DFT results

formula & symmetry & expt. & functional & remark & volume [Å³ per atom] \\
\hline
Hf2TaNbGe2 & Immm & - & DFT (PBEsol) & doubtful: it relaxed to a cell whose proportions differ from the given one's by over 8% & 17.9 \\
Cu3AsS4 & I-42m & Cu3AsS4 (Pmn21): volume 18.37 Å³/atom (diffraction) & MACE-MPA-0 (machine-learned potential) & - & 18.6 \\